## orthorhombic BiCuSeCl2 [No. 63]
r2SCAN+rVV10 results
volume: 22.6 Å³/atom

## MoTeSe [R3m]
r2SCAN+rVV10 results
volume: 23.1 Å³/atom

## tetragonal Ni2MnF6 [No. 136]
r2SCAN+U results
volume: 11.8 Å³/atom

## triclinic TlAg2CuTe2 [No. 2]
r2SCAN+rVV10 results
volume: 25.0 Å³/atom

## tetragonal TmBi2O4Br [No. 123]
r2SCAN+rVV10 results
volume: 16.8 Å³/atom
measured: volume 16.95 Å³/atom (diffraction)

## cubic Ba2HfReO6 [No. 225], non-spin-polarized
r²SCAN results
volume: 13.7 Å³/atom

## hexagonal Li5MnN2 [No. 191]
r²SCAN results
volume: 11.1 Å³/atom

## monoclinic Na3La3Mo20S46 [No. 6]
r2SCAN+rVV10 results
volume: 19.3 Å³/atom

## SrPd2Tl [R-3m], no spin
r²SCAN results
volume: 24.3 Å³/atom

## BaMn2(PO4)2 [R-3]
r2SCAN+U results
volume: 12.7 Å³/atom

## AcPaO4 [I41/amd]
r²SCAN results
volume: 14.8 Å³/atom

## cubic double perovskite Ba2MgWO6
r²SCAN results
volume: 13.3 Å³/atom
measured: volume 13.32 Å³/atom (diffraction)